DFT results

Task: estimate the PBEsol result for Fe1 Mo1 (space group No. 221).
Answer: volume 13.1 Å³ per atom

Task: estimate the HSE06 result for NaCl-type PuSb.
Answer: magnetic moment 2.54 μB per atom
In the lab, PuSb (Fm-3m) shows a net moment of 0.335 μB/atom (by magnetisation measurements).

Task: estimate the r2SCAN result for Co1 Ga1 Mo4 S8 (space group No. 216) (remark: doubtful: it includes the strain energy of another functional's geometry).
Answer: formation energy -0.83 eV per atom

Task: estimate the HSE06 result for Nb1 O9 Ta1 Zn4 (space group No. 158).
Answer: calculated band gap 4.49 eV

Q: What does PBEsol0 give for As3 K3 Mg1 O12 Zn2 (space group No. 5)?
A: The calculated band gap is 5.86 eV.

Task: estimate the LDA result for O2 S1 (space group No. 41).
Answer: volume 13.9 Å³ per atom
Experimentally, it has a volume of 18.45 Å³/atom (143 K, diffraction).

Task: estimate the rVV10 result for C6H4Br2O2S (space group Pc) (+1% biaxial strain in the (001) plane).
Answer: volume 13.5 Å³ per atom

Q: What does LDA give for Al7As4Sb3 (space group R3)?
A: The hole mass (harmonic mean over directions) is 0.213 m_e.